Calculated properties

* SrHgSn (P63mc, #186), under uniaxial strain of -2% in the [0001] direction: r²SCAN+SOC N(E) within ~0.2 eV of EF 0.112 states/eV per atom, strain energy 0.542 meV/atom, tension-positive uniaxial stress -0.333 GPa
* BaSrCdAs2 (Cmc21, #36), -2% (001) biaxial strain: HSE06 mean atomic volume 30 Å³ per atom
* GeAs2Te4 (R-3m, #166), +2.4% (0001) biaxial strain: rVV10 (remark: doubtful) strain energy 7.813 meV/atom
* Cu2Al2SeS3 (C2): r2SCAN directionally averaged hole effective mass (harmonic mean) 0.716 m_0, largest normal-mode wavenumber at the simulation cell's Brillouin-zone center 436.6 cm^-1, mixing energy relative to CuAlSe2 and CuAlS2 in the I-42d structure 5.323 meV/atom
* Ca2Pd2Cd (Immm): r²SCAN+D3(BJ)-ATM N(E) within ~0.2 eV of EF 0.389 states/eV per atom
* beta-SrBr2 (Fm-3m): LDA mean atomic volume 31 Å³ per atom; vs experiment: SrBr2 (P4/n): volume 32.08 Å³/atom (diffraction)
* LiBSe2 (I-42d, #122): LDA mean atomic volume 17 Å³ per atom
* Dy2Pt2BiSb (P-4m2, #115): HSE06 N(E) within ~0.4 eV of EF 0.510 states/eV per atom, spin polarization near EF -79.91 %, maximum local spin moment 5.043 Bohr magnetons
* LiScNiSn (F-43m): MACE-MPA-0+D3(BJ) (machine-learned potential) bulk modulus K 109 GPa
* Rh3PtGa2 (P-3m1, #164): HSE06 calculated E_gap 0.0 eV
* Y2ScNa3O6 (C2/m, #12): PBEsol bulk modulus K 94 GPa
* IrCuAl2 (Cmme, #67): r2SCAN unit cell dimension a 5.069 Å, b-axis lattice constant 8.055 Å, cell length c 5.206 Å, density 9.677 g/cm^3, average nearest-neighbor distance ⟨dNN⟩ 2.542 Å; vs experiment: a = 5.065 Å (X-ray powder diffraction, on the paper's own axes)
* CrNb2CN2 (Immm), -3% biaxial strain in the (010) plane: r2SCAN mean atomic volume 10 Å³ per atom
* BaPdTe (F-43m): PBEsol effective mass of electrons 0.09 m_0
* TlHBr2 (I4/mcm, #140): MACE-MPA-0 (machine-learned potential) mean atomic volume 30 Å³ per atom
* LaCo (Cmcm, #63): PBEsol mean atomic volume 22 Å³ per atom
* Sc3AsS2Se4 (Cm): r²SCAN+D3(BJ) unit cell dimension a 18.59 Å, b-axis lattice constant 3.744 Å, cell length c 6.556 Å, density 4.320 g/cm^3, average nearest-neighbor distance ⟨dNN⟩ 2.538 Å, β (conventional cell) 96.61 °
* KNaSbH (P3m1, #156): r²SCAN+D3(BJ)-ATM calculated E_gap 1.3 eV
* HfNb5N6 (P-6m2, #187): PBEsol mean atomic volume 11 Å³ per atom
* stannite-type Cu2CdSiTe4, under uniaxial strain of -3% in the [100] direction: LDA calculated E_gap 0.2 eV
* Zn4SeSPo2 (I-4, #82), under uniaxial strain of +3% in the [110] direction: r2SCAN (remark: without LO-TO splitting) maximum zone-center phonon frequency (no LO-TO splitting) 274 cm^-1
* NiSi (P213), on the lattice of NiGe: r2SCAN lowest Γ-point phonon frequency excluding acoustic modes (imaginary reported as negative) 75.65 cm^-1
* ZnBi2SnO6 (R3): SevenNet-0 (machine-learned potential) bulk modulus K 84 GPa
* TaRh2Al (P4/mmm, #123), in the WRh2Al lattice: PBEsol lowest Γ-point phonon frequency excluding acoustic modes (imaginary reported as negative) 140.7 cm^-1
* TiIrCuGa (F-43m, #216): HSE06 N(E) within ~0.2 eV of EF 0.638 states/eV per atom, average electron speed at the Fermi level 3.857 10⁵ m/s
* AlGa3P2Sb2 (C2), -2% biaxial strain in the (100) plane: r2SCAN mean atomic volume 24 Å³ per atom
* β-V2O5, -2.4% (001) biaxial strain: rVV10 mean atomic volume 12 Å³ per atom; vs experiment: unstrained V2O5 (Pmmn): volume 12.91 Å³/atom (diffraction)
* Al4NAs3 (Amm2, #38): WC mean atomic volume 19 Å³ per atom
* ScHf3Nb2 (P-62m, #189): MS2 (remark: doubtful: it includes the strain energy of another functional's geometry) ΔHf 0.1 eV per atom
* Li2SrO2 (P-3m1, #164): r2SCAN mean atomic volume 12 Å³ per atom
* Sr2Ca2Mg2SbAsP2 (Cm): LDA ΔHf -1.1 eV per atom
* AgCd (P4/mmm, #123): PBEsol N(E) within ~0.2 eV of EF 0.256 states/eV per atom, average electron speed at the Fermi level 15.06 10⁵ m/s, unscreened plasma energy averaged over polarisation directions 9.164 eV, basal-plane Drude plasma energy ħω_p 9.125 eV, Drude plasma frequency for light polarized along c 9.241 eV, direction-averaged ρλ 8.775 10⁻¹⁶ Ω m²